{"compound": "ordered CaHf₀.₂₅Zr₀.₇₅S₃", "space_group": "No. 146", "method": "r2SCAN", "formation energy from the elements [eV/atom]": -2.03}
{"compound": "ZrPd₂", "space_group": "No. 139", "method": "r2SCAN", "formation energy from the elements [eV/atom]": -0.79}
{"compound": "AgSbS", "space_group": "No. 62", "method": "r2SCAN+rVV10", "formation energy from the elements [eV/atom]": -0.10}
{"compound": "ordered Cd₀.₅Zn₀.₅SiAs₂", "space_group": "No. 82", "method": "r2SCAN+rVV10", "formation energy from the elements [eV/atom]": -0.22}
{"compound": "Zr5Si2B4N2", "space_group": "P-3m1", "system": "no spin", "method": "r2SCAN", "formation energy from the elements [eV/atom]": -1.11}
{"compound": "ordered Ba₁.₅Sr₁.₅GaN₃", "space_group": "No. 174", "method": "r2SCAN", "formation energy from the elements [eV/atom]": -0.72}
{"compound": "pyrite-type PtAs₂", "method": "PBEsol", "formation energy from the elements [eV/atom]": -0.55, "experimental value": "formation enthalpy = -176 kJ/mol (give or take 0.051, at 298 K, from decomposition pressures by torsion effusion)"}
{"compound": "rock-salt BaTe", "space_group": "No. 225", "method": "PBE0", "formation energy from the elements [eV/atom]": -2.09, "experimental value": "formation enthalpy = -1.38 eV/atom (NaCl type (B1), 298 K)"}
{"compound": "InHf3S6", "space_group": "P-31m", "method": "r2SCAN+rVV10", "formation energy from the elements [eV/atom]": -1.58}
{"compound": "BiSbO₂S", "space_group": "No. 4", "method": "r2SCAN", "formation energy from the elements [eV/atom]": -1.05}
{"compound": "GeAs₂O₇", "space_group": "No. 5", "method": "r2SCAN+rVV10", "formation energy from the elements [eV/atom]": -1.44}
{"compound": "ScAlTe₃", "space_group": "No. 36", "method": "HSE06+D3", "formation energy from the elements [eV/atom]": -0.96}
{"compound": "Ir₃₂ZnAl₃₁", "space_group": "No. 160", "method": "r2SCAN", "formation energy from the elements [eV/atom]": -0.97}
{"compound": "Li₂ZnSnSe₂S₂", "space_group": "No. 7", "method": "r2SCAN", "formation energy from the elements [eV/atom]": -1.00}
{"compound": "LaB₃N₄", "space_group": "No. 190", "method": "r2SCAN", "formation energy from the elements [eV/atom]": -1.35}
{"compound": "ordered CsTaTe₁.₅S₁.₅", "space_group": "No. 38", "method": "r2SCAN+rVV10", "formation energy from the elements [eV/atom]": -1.05}